Computed values

1. Co<sub>2</sub>PdF<sub>6</sub> (P-31m, #162): r2SCAN+U theoretical band-gap energy 1.76 eV
2. CaIr<sub>2</sub>P<sub>2</sub> (P3<sub>2</sub>21, #154): DFT-r2SCAN total magnetic moment per atom 0.00 Bohr magnetons per atom
3. CaHf(BO<sub>3</sub>)<sub>2</sub> (P6<sub>3</sub>/m, #176): DFT-HSE06 theoretical band-gap energy 6.89 eV
4. β-vanadium(V) oxide: DFT-r2SCAN theoretical density 3.71 g/cc, cohesive energy of the solid 5.81 eV per atom [measured: V2O5 (Pmmn): density = 3.4 g/cm³ (given as relative density), cohesive energy = 5.56 eV per atom]
5. ZnBe2MoN4 (I-4): DD-r2SCANH with spin-orbit coupling energy by which the lowest direct gap exceeds the band gap with the DD-r2SCANH functional 0.00 eV
6. RbRu<sub>2</sub>O<sub>5</sub>F (I-4m2, #119): DFT-r2SCAN maximum atomic magnetic moment μ<sub>max</sub> 1.16 μB, magnetisation μ<sub>0M</sub> 0.00 T, energetic preference for ferromagnetism over the lowest-lying alternative ordering -185 meV per magnetic atom
7. NaY<sub>6</sub>CoI<sub>12</sub> (R-3, #148): r2SCAN+U+rVV10 formation energy -1.37 eV per atom
8. NaLiLa<sub>2</sub>O<sub>4</sub> (I-4m2, #119): DFT-r2SCAN total magnetic moment per atom 0.00 Bohr magnetons per atom
9. β-copper mercury iodide: HSE06+D3 formation energy -0.31 eV per atom
10. BaAuSb (P63/mmc): DFT-r2SCAN shear modulus 30 GPa, elastic modulus 74 GPa
11. BaGa<sub>2</sub>GeTe<sub>6</sub> (P1, #1): HSEsol total magnetic moment per atom 0.00 Bohr magnetons per atom
12. tin monosulfide (SnS) (P6<sub>3</sub>mc, #186): DFT-r2SCAN theoretical density 3.65 g/cc, decomposition energy ΔE<sub>d</sub> (compound minus competing phases) 121 meV/atom [measured: SnS (orthorhombic, Pnma): density = 5.08 g/cm³]
13. In<sub>3</sub>GaBr<sub>4</sub> (Pmma, #51): DFT-HSE06 theoretical band-gap energy 1.49 eV
14. KSiF<sub>5</sub>·H<sub>2</sub>O (Cmme, #67): r2SCAN+rVV10 V/N 11.4 Å^3/atom
15. W<sub>3</sub>P (Pm-3n, #223), no spin: DFT-r2SCAN bulk modulus B 282 GPa
16. Sr<sub>2</sub>H<sub>3</sub>Br (P-3m1, #164): r2SCAN+rVV10 theoretical density 4.03 g/cc, decomposition energy ΔE<sub>d</sub> (compound minus competing phases) 6 meV/atom, cohesive energy of the solid 3.22 eV per atom
17. Na<sub>2</sub>Rh<sub>9</sub>Tl<sub>2</sub>Pb<sub>6</sub> (P6/mmm, #191), no spin: DFT-r2SCAN theoretical density 11.47 g/cc, cohesive energy of the solid 3.87 eV per atom, total density of states (TDOS) at E<sub>F</sub> 0.57 per eV per atom
18. LaNi<sub>2</sub>O<sub>6</sub> (P-31m, #162): r2SCAN+U formation energy -1.47 eV per atom
19. CrVO4-type titanium(III) phosphate (Cmcm, #63): DFT-r2SCAN theoretical density 3.55 g/cc, decomposition energy ΔE<sub>d</sub> (compound minus competing phases) 19 meV/atom, cohesive energy of the solid 6.02 eV per atom
20. Ac<sub>2</sub>MnTcO<sub>6</sub> (Pmna, #53): DFT-r2SCAN theoretical density 8.78 g/cc, decomposition energy ΔE<sub>d</sub> (compound minus competing phases) 37 meV/atom, cohesive energy of the solid 6.16 eV per atom, total density of states (TDOS) at E<sub>F</sub> 0.10 per eV per atom
21. Au<sub>3</sub>Zn<sub>4</sub> (I-43d, #220): DFT-PBE theoretical band-gap energy 0.00 eV
22. ScZrCl<sub>6</sub> (Pmma, #51): r2SCAN+rVV10 formation energy -2.27 eV per atom
23. olivine-type beryllium aluminate: PBE0 V/N 8.1 Å^3/atom [measured: volume = 8.16 Å³/atom (diffraction)]
24. CdPoO3 (Cc): r2SCAN+rVV10 bulk modulus B 69 GPa